Simulation summary

crystal & space group & system & theory & remark & result & observed \\
\hline
tetragonal V2BiTbO8 & I-4m2 & - & r2SCANh & 4f levels left out & theoretical band gap E_g 3.9 eV & V2BiTbO8 (alloy, I41/amd): band gap 2.62 eV (diffuse reflectance) \\
tetragonal InMgCuTe3 & P-4 & - & r2SCAN meta-GGA & - & net magnetic moment μ 0.0 μB per atom & - \\
tetragonal HfOS & P4/nmm & - & r2SCAN meta-GGA & - & ΔH_f -2.8 eV/atom & - \\
trigonal SnIn2Se & P-3m1 & - & r2SCAN+rVV10 & - & B_0 36 GPa & - \\
Hf4ZrN5 & I4/m & (100) surface & r2SCAN meta-GGA & - & surface energy per unit area 2.1 J/m2 & - \\
La3CuGeS7 & P63 & (10-10) surface & r2SCAN meta-GGA & - & non-dissociative H2 adsorption energy with the r2SCAN functional -0.14 eV & - \\
BaPt & P63/mmc & - & rev-vdW-DF2 & - & theoretical band gap E_g 0.0 eV & - \\
CaIn2O4 & Fd-3m & (210) surface & r2SCAN meta-GGA & may be polar & surface energy per unit area 1.5 J/m2 & - \\